Simulation summary

Within MS0, tetragonal Zn$_2$MgS$_3$ (space group I$\bar{4}$m2) ([001]–[110] shear strain: +2.25%) is found to have an energy relative to the unstrained structure of 1.121 meV atom⁻¹ and a shear component of the stress tensor of 1.000 GPa.

Within r2SCAN, orthorhombic VTi$_2$Si$_6$ (space group C222) is found to have a formation energy of -0.50 eV per atom.

Within HSE06, tetragonal Ir$_2$BaSb$_2$ (space group I4/mmm) is found to have a density of electronic states g(E) within roughly 0.2 eV on either side of the Fermi level of 0.428 states/eV per atom.

MgZn2O3 (space group Immm) was studied in PBEsol, where its computed smallest direct gap equals 0.850 eV. Experiment gives MgZn2O3 (alloy, P63mc) a band gap of 3.99 eV (film, optical transmission).

BaLaTe2 (space group R-3m) was studied in LDA, where its volume per atom equals 35.6 Å3/atom.

Within LDA (VWN), trigonal LaLi$_2$NaP$_2$ (space group P$\bar{3}$m1) is found to have an electron band mass of 0.42 m_0.

Within HSE06, orthorhombic Pt$_3$AlMo$_4$ (space group Amm2) is found to have a formation energy of -0.33 eV per atom.

orthorhombic GaSc$_2$P (space group Cmcm) ((001) biaxial strain, ε$_∥$ = +1%, ε$_⊥$ = 0) was studied in r2SCAN (remark: without LO-TO splitting), where its highest-frequency Γ mode without LO–TO splitting equals 354 cm-1.

Within PBEsol, cubic Ni$_5$Sc (space group F$\bar{4}$3m) is found to have a volume per atom of 11.9 Å3/atom. Measurements on Ni5Sc (P6/mmm) find a volume of 12.34 Å³/atom (diffraction).

orthorhombic bismuth metasilicate (space group Cmc2$_1$) (uniaxial [100] strain of -1%) was studied in r2SCAN, where its energy relative to the unstrained structure equals 0.437 meV atom⁻¹ and its uniaxial stress (tension positive) equals -0.985 GPa.

trigonal MoW$_3$S$_5$Se$_3$ (space group P3m1) (uniaxial [11$\bar{2}$0] strain of +1.6%) was studied in HSE06+D3(BJ), where its volume per atom equals 17.7 Å3/atom.

Within HSE06, K2NiF4-type barium orthostannate (+1% strain along [001], no Poisson relaxation) is found to have a computed smallest direct gap of 4.684 eV, an energy relative to the unstrained structure of 0.798 meV atom⁻¹ and a uniaxial stress (tension positive) of 1.770 GPa.

rhombohedral BiLi$_2$CsBr$_6$ (space group R$\bar{3}$) ((10$\bar{1}$0) biaxial strain, ε$_∥$ = +1%, ε$_⊥$ = 0) was studied in PBEsol, where its lowest q = 0 optical phonon frequency ν$_{opt}$ (minus sign if imaginary) equals 29.99 cm-1, its direction-averaged optical dielectric constant equals 3.288 and its static refractive index n(0) averaged over directions equals 1.813.

Within HSE06, monoclinic Cd$_2$Si$_2$PSb$_3$ (space group C2) is found to have a volume per atom of 27.7 Å3/atom.

cubic V$_4$NbZr (space group F$\bar{4}$3m) (uniaxial [111] strain of -0.5%) was studied in PBEsol, where its volume per atom equals 15.3 Å3/atom.

orthorhombic Pd$_3$MnO$_6$ (space group Cmmm) was studied in AM05, where its density of electronic states g(E) within roughly 0.4 eV on either side of the Fermi level equals 0.367 states/eV per atom, its DOS spin polarization near E$_F$ equals -10.76 % and its largest atomic spin magnetic moment equals 4.004 μB.

orthorhombic ZrSi$_2$C$_3$ (space group Imm2) (uniaxial [010] strain of +1.5%) was studied in PET-OMAD-S (machine-learned potential), where its lowest q = 0 optical phonon frequency ν$_{opt}$ (minus sign if imaginary) equals 177.4 cm-1.

Zn8SeTe7 (space group P3m1) was studied in TASK, where its directionally averaged hole effective mass (harmonic mean) equals 0.344 m_0.

ZrPt2Se3Te3 (space group P3m1) was studied in PET-OMat-S (machine-learned potential) (remark: doubtful: it includes the strain energy of another functional's geometry), where its formation energy equals -0.55 eV per atom.

ST12 germanium ([110]–[001] shear strain: +2.25%) was studied in HSE06, where its avg. NN distance r$_{NN}$ equals 2.482 Å, its shortest Ge nearest-neighbour distance equals 2.477 Å and its d$_{max}$ from Ge to its first coordination shell equals 2.522 Å.

D019 GaFe$_3$ ((10$\bar{1}$0) biaxial strain, ε = +1.6%) was studied in MS-B86bl, where its net spin moment equals 1.79 μB/atom.

Within M06-2X, monoclinic Ag$_3$ScAs$_2$O$_8$ (space group C2/m) is found to have a computed band gap of 6.07 eV.

Within HSE12s, trigonal Al$_4$YZn (space group P$\bar{3}$m1) is found to have a computed band gap of 0.00 eV.

cubic AgBC$_4$N$_4$ (silver tetracyanoborate) (space group P$\bar{4}$3m) was studied in r2SCAN, where its volume per atom equals 18.9 Å3/atom.